DFT results

crystal & symmetry & case & functional & remark & result & experimental value \\
\hline
ZnScNb$_2$N$_5$ & Cm & - & r²SCAN & - & atomic volume 12 Å³/atom & - \\
NbCrMnGaC$_2$ & P$\bar{6}$m2 & - & r²SCAN & - & rigidity modulus 110 GPa; Young's modulus 267 GPa & - \\
ScNi$_3$H & P6$_3$/mmc & - & r²SCAN & - & crystallographic density D$_x$ 7.05 g cm⁻³; energy relative to the most stable decomposition products 1 meV/atom; cohesive energy of the solid 4.46 eV atom⁻¹; N(E$_F$) 0.20 per eV per atom & - \\
SiO2 & Pbca & - & r²SCAN & - & bulk modulus B 291 GPa & SiO2 (amorphous): bulk modulus = 38 GPa (293 K) \\
high-pressure clinoenstatite (magnesium metasilicate) & - & - & r²SCAN & - & atomic volume 10 Å³/atom & MgSiO3 (Pbca): volume = 10.41 Å³/atom (diffraction) \\
Cu$_3$Be$_2$O$_5$ & P$\bar{4}$m2 & - & r2SCAN+U & - & largest altermagnetic splitting between spin-up and spin-down bands 0.89 eV; mean altermagnetic band splitting 0.142 eV; E(lowest non-altermagnetic order) − E(lowest altermagnetic order) 0.0 meV per magnetic atom & - \\
CeScCdH$_7$ & C2/m & - & r2SCAN+rVV10 & - & crystallographic density D$_x$ 5.16 g cm⁻³; energy relative to the most stable decomposition products 79 meV/atom; cohesive energy of the solid 3.06 eV atom⁻¹; N(E$_F$) 0.32 per eV per atom & - \\
Tl$_2$MoO$_6$ & Pbcn & - & r²SCAN & - & theoretical minimum direct band gap 0.87 eV & - \\
Au$_3$SbSe$_4$ & C2/m & NSP calculation & r2SCAN+rVV10 & - & atomic volume 25 Å³/atom & - \\
La$_2$Ru$_2$RhGe & C2/m & - & r²SCAN & the magnetic order is undecided & largest atomic magnetic moment 0.13 Bohr magnetons; saturation magnetisation μ_0M_s 0.03 T; absolute spin polarisation at the Fermi level 4 %; lowest energy among non-FM spin configurations, referenced to FM 2 meV per magnetic atom & - \\
NiTh$_4$N$_4$ & P4/nmm & (112) surface plane, NSP calculation & r²SCAN & - & electron work function 2.3 eV & - \\
YCoHfN$_3$ & C2/m & - & r²SCAN & - & atomic volume 11 Å³/atom & - \\